When ordered Cd0.5Zn0.5S (Pmm2) is calculated with hybrid DFT (HSE06), the calculated width of the largest electronic gap close to E_F is 2.510 eV and the calculated HOMO-LUMO energy gap ΔE_HL is 2.510 eV.
When Pb4SSeTe2 (R-3m) is calculated with optB88-vdW, the calculated width of the largest electronic gap close to E_F is 0.615 eV and the calculated HOMO-LUMO energy gap ΔE_HL is 0.615 eV.
When a neutral P_i center in Al8NP7 (P-4m2) (64 atoms per supercell) is calculated with hybrid DFT (HSE06), the calculated width of the largest electronic gap close to E_F is 1.461 eV and the calculated HOMO-LUMO energy gap ΔE_HL is 0.000 eV.
We ran hybrid DFT (HSE06) on a Ga_Cd center (site 1 of 2) in ZnCd2Mg2S5 (Cm) (x_Ga = 25%) and found that its calculated width of the largest electronic gap close to E_F is 2.620 eV and its calculated HOMO-LUMO energy gap ΔE_HL is 0.000 eV.
We ran hybrid DFT (HSE06) on a Cl_S center in In2CdS2Se2 (C2) (site fraction 1/10) and found that its calculated width of the largest electronic gap close to E_F is 2.026 eV and its calculated HOMO-LUMO energy gap ΔE_HL is 0.000 eV. In the lab, undoped In2CdS2Se2 (phase not stated) shows a band gap of 1.95 eV (298 K).
We ran hybrid DFT (HSE06) on a neutral H_i center in CoOsBaO6 (P312) (27 atoms per supercell) and found that its calculated width of the largest electronic gap close to E_F is 1.293 eV, its calculated HOMO-LUMO energy gap ΔE_HL is 1.293 eV, its total spin moment per cell is 4 μ_B and its highest spin moment of any atom is 0.975 μ_B.
We ran HSE06+D3(BJ) on a Te_Br center (site 3 of 3) in Sc2H2ClBr3 (P3m1) (site fraction 1/12) and found that its calculated width of the largest electronic gap close to E_F is 2.253 eV, its calculated HOMO-LUMO energy gap ΔE_HL is 0.000 eV, its total spin moment per cell is 1 μ_B and its highest spin moment of any atom is 0.542 μ_B.
We ran hybrid DFT (HSE06) on a Ga_W center in monoclinic WZnO4 (x_Ga = 12.5%) and found that its calculated width of the largest electronic gap close to E_F is 1.799 eV, its calculated HOMO-LUMO energy gap ΔE_HL is 0.156 eV, its total spin moment per cell is 3 μ_B and its highest spin moment of any atom is 0.837 μ_B.
We ran hybrid DFT (HSE06) on a Pb_Ag center (site 2 of 2) in Ag2Ba2Se3 (P-1) (site fraction 1/8) and found that its calculated width of the largest electronic gap close to E_F is 1.137 eV, its calculated HOMO-LUMO energy gap ΔE_HL is 0.787 eV, its total spin moment per cell is 1 μ_B and its highest spin moment of any atom is 0.233 μ_B.
When Sn substituting for In in SrIn2P2 (R-3m) (1 in 14) is calculated with EV93, the calculated width of the largest electronic gap close to E_F is 0.564 eV and the calculated HOMO-LUMO energy gap ΔE_HL is 0.000 eV.
We ran hybrid DFT (HSE06) on Cd substituting for Zr in ZrSiO4 (I41/amd) (1 in 6) (remark: doubtful: the moment doesn't fit the electron count, so bands are partly filled on this k-mesh) and found that its calculated width of the largest electronic gap close to E_F is 5.354 eV, its calculated HOMO-LUMO energy gap ΔE_HL is 0.000 eV, its total spin moment per cell is 1.5 μ_B and its highest spin moment of any atom is 0.170 μ_B. As measured, undoped ZrSiO4 (body-centred tetragonal, I41/amd) has a band gap of 6.5 eV (approximate experimental value).
We ran r2SCANh on a neutral Va_O center (site 2 of 6) in Zn2MgO3 (Pm) (24 atoms per supercell) and found that its calculated width of the largest electronic gap close to E_F is 2.789 eV and its calculated HOMO-LUMO energy gap ΔE_HL is 2.789 eV. In the lab, Zn2MgO3 (alloy, P63mc) shows a band gap of 3.99 eV (film, optical transmission).
We ran DFT (r2SCAN) on a Sn_Cr center in rhombohedral CrLaO3 (site fraction 1/8) (remark: doubtful: the moment doesn't fit the electron count, so bands are partly filled on this k-mesh) and found that its calculated width of the largest electronic gap close to E_F is 2.066 eV and its calculated HOMO-LUMO energy gap ΔE_HL is 0.000 eV. When undoped CrLaO3 (orthorhombic, Pnma) is measured, the optical gap is 3.4 eV (optical measurement).
We ran DD-RSH-CAM on a N_O center (site 1 of 3) in Y3O4Cl (Cmcm) (site fraction 1/16) and found that its calculated width of the largest electronic gap close to E_F is 4.473 eV, its calculated HOMO-LUMO energy gap ΔE_HL is 4.473 eV, its total spin moment per cell is 1 μ_B and its highest spin moment of any atom is 0.754 μ_B.
When a neutral O interstitial in hexagonal La2O3 (P-3m1) (30-atom cell) is calculated with HLE17, the calculated width of the largest electronic gap close to E_F is 3.160 eV and the calculated HOMO-LUMO energy gap ΔE_HL is 3.160 eV. As measured, undoped La2O3 (P-3m1) has a band gap of 6.0 eV.
We ran hybrid DFT (HSE06) on a H_O center (4-fold site) in Zr3GeO8 (Fmm2) (site fraction 1/16) and found that its calculated width of the largest electronic gap close to E_F is 3.939 eV, its calculated HOMO-LUMO energy gap ΔE_HL is 1.064 eV, its total spin moment per cell is 1 μ_B and its highest spin moment of any atom is 0.264 μ_B.